Crystal & Symmetry & Case & Method & Remark & Result & experiment \\
\hline
ordered Hf$_{0.5}$Zr$_{0.5}$N & P4/mmm & +1.6% biaxial strain parallel to (001) & DFT-LDA & - & near-Fermi-level density of states (DOS, window half-width ≈ 0.2 eV) 0.317 states/eV per atom; mean Fermi speed 9.949 10⁵ m/s & - \\
TaSi$_{4}$C$_{5}$ & P3m1 & +1.5% biaxial strain parallel to (0001) & rev-vdW-DF2 & - & computed energy gap 0.0 eV & - \\
ScBP2 & C2/m & - & PET-MAD-S 1.6 (machine-learned potential) & - & atomic volume 15 Å3/atom & - \\
ZrP2 & P6/mmm & - & DFT (PBE) & - & near-Fermi-level density of states (DOS, window half-width ≈ 0.2 eV) 0.636 states/eV per atom; orientationally averaged unscreened plasma frequency 7.919 eV; basal-plane Drude plasma energy ħω_p 8.575 eV; c-axis Drude plasma frequency 6.409 eV; direction-averaged ρλ 6.873 10⁻¹⁶ Ω m²; basal-plane ρλ 5.995 10⁻¹⁶ Ω m² & - \\
ZnCl$_{2}$ (zinc dichloride) & - & two-dimensional (2D) nanosheet, in-plane ε$_{xx}$ = ε$_{yy}$ = -2% & DFT (PBE) & - & softest optical mode frequency at q = 0 (negative if unstable) 113.2 cm-1 & - \\
WCo$_{2}$ & I4/mmm & - & DFT (PBE) & - & net spin moment 0.8 μB per atom & - \\
zinc-blende gallium(III) phosphide & F-43m & - & DFT (PBEsol) & - & computed energy gap 1.5 eV & band gap = 2.3 eV (p-type) \\
alpha-germanium(II) sulfide & - & +2% [001] uniaxial strain, lateral dimensions fixed & GLLB-SC & doubtful & direction-averaged hole mass m$_{h}$ (harmonic mean) 0.563 mₑ & unstrained GeS (orthorhombic layered, Pnma): hole mass = 2.44 m_e (along c, 77 K, ARPES) \\